compound  symmetry  case  method  remark  highest phonon wavenumber at q = 0 (without LO–TO splitting) [cm-1]  lab value
ZrSSe  -  sheet  DFT-r2SCAN  without LO-TO splitting  323  -
BaSrHfSnO6  Pmmm  -  DFT-PBEsol  without LO-TO splitting  787  -
WVCN  I-4m2  -  PET-OMat-S (machine-learned potential)  without LO-TO splitting  606  -
ZrMoO5  I4mm  -  SevenNet-l3i5 (machine-learned potential)  without LO-TO splitting  939  -
GaAl2As3  P3m1  (0001)-plane biaxial strain: -1.2%  GFN1-xTB (tight binding)  without LO-TO splitting  353  -
scandium chloride  P63/m  -  DFT-PBEsol  without LO-TO splitting  353  -
zirconium germanate  Cmmm  -  MACE-MPA-0 (machine-learned potential)  without LO-TO splitting  742  ZrGeO4 (I41/a): highest zone-centre phonon 802 cm⁻¹ (powder, Raman spectroscopy)
tetragonal hafnia  -  ε_biax = +2% in the (001) plane, all other strains zero  DFT-PBE  without LO-TO splitting  614  unstrained HfO2 (monoclinic, P21/c): highest zone-centre phonon 774 cm⁻¹ (highest Raman-active mode, Raman spectroscopy)